DFT results

Within PBE, ordered Ga0.5Al0.5Sb(11-20) surface (R3m) (6.5 Å thick) (remark: doubtful) is found to have a work function of 4.6 eV.
GeSiCSn(11-20) surface (P3m1) (5.6 Å thick) was studied in PBE+D3(BJ), where its work function equals 4.9 eV.
Within r²SCAN, Ni2Cu3(001) surface (C2/m) (8.0 Å thick) is found to have a work function of 4.4 eV.
A film with its surfaces parallel to the (311) planes of rhodium (ca. 11 Å thick, outermost rhodium exchanged for platinum) was studied in r²SCAN, where its work function equals 5.4 eV.
Within r²SCAN, the (100) surface of In4GaTe5 (C2/m) (6.2 Å film) is found to have a work function of 4.1 eV.
Within PBEsol, niobium phosphide(110) surface (I41md) (12.9 Å thick) is found to have a work function of 4.0 eV.
A (100) film of Fe2Ni3 (about 7 Å thick ({211} on the underlying cubic axes)) was studied in r²SCAN, where its work function equals 4.5 eV.
Br_S (5-fold site) in a sheet of ordered Sb2S1.5Te1.5 (substitution level 1/6) was studied in PBE (remark: doubtful), where its work function equals 4.1 eV.
ordered Zr0.5Ti0.5N(010) surface (Pmmn) (4.4 Å thick) was studied in r²SCAN, where its work function equals 2.6 eV.
Within LDA, B27-titanium monoboride(001) surface (4.5 Å thick) is found to have a work function of 4.1 eV.
TiNiSi2(100) surface (Pmn21) (7.6 Å thick) was studied in PBEsol, where its work function equals 4.5 eV.
Within PBEsol, Ta2WMo2(100) surface (C2/m) (19.4 Å thick) is found to have a work function of 4.1 eV.
Within PW91, ScCuSi(10-10) surface (P-62m) (16.4 Å thick) is found to have a work function of 2.8 eV.
Li2Ag(11-20) surface (R3m) (7.4 Å thick) was studied in PBE, where its work function equals 2.8 eV.
Within SCAN, L10 TiGa(110) surface (P4/mmm) (9.8 Å thick) is found to have a work function of 4.1 eV.
CsCl-type cobalt aluminide(110) surface (4.0 Å thick) was studied in PBE, where its work function equals 4.7 eV.
TiMoSi4(110) surface (F222) (8.0 Å thick) was studied in LDA, where its work function equals 4.5 eV.
Within rev-vdW-DF2, Rb2NiTe2(010) surface (Immm) (16.3 Å thick) is found to have a work function of 3.6 eV.
Ta6C5Si(100) surface (C2/m) (4.9 Å thick) was studied in PBE, where its work function equals 4.1 eV.
ordered CoGe0.5Si0.5(001) surface (P21) (9.0 Å thick) was studied in r²SCAN, where its work function equals 4.6 eV.
Within PBEsol, FeB-type zirconium monosilicide(010) surface (3.8 Å thick) is found to have a work function of 3.9 eV.
Within PBEsol, tungsten phosphide(11-20) surface (P-6m2) (8.0 Å thick) is found to have a work function of 4.7 eV.
In experiments on TaN (phase not stated), the work function is 4.3 eV (film, approximate, gate metal). The (11-20) surface of θ-TaN (P-6m2) (4.4 Å film) was studied in r²SCAN+SOC, where its work function equals 4.3 eV.
NbSiAs(100) surface (P4/nmm) (8.7 Å thick) was studied in r²SCAN+D3(BJ)-ATM, where its work function equals 4.5 eV.
AgAl(11-20) surface (P-6m2) (7.4 Å thick) was studied in PBE, where its work function equals 4.2 eV.
Within LDA, a 2D sheet of HfZrTiSe6 (P312) (1 ML) is found to have a work function of 5.5 eV.
AlB2-type CaGa2(11-20) surface (8.6 Å thick) was studied in PBE, where its work function equals 3.9 eV.
Within r²SCAN, AuCu3Sn4(10-10) surface (P-3m1) (7.2 Å thick) is found to have a work function of 4.3 eV.
Within LDA, a (110) film of CoSi2 (about 8 Å thick) is found to have a work function of 5.2 eV.
Within BLYP, Co2AsI(11-20) surface (P-6m2) (10.8 Å thick) is found to have a work function of 4.1 eV.
The (110) surface of CoNiSnSi (P4mm) (9.1 Å film) was studied in LDA, where its work function equals 4.8 eV.
As measured, WTe2 (Pmn21) has a work function of 4.9 eV ((001) face, laser ARPES). A sheet of WTe2 (Pmn21) (2 layers) was studied in PBE, where its work function equals 4.4 eV.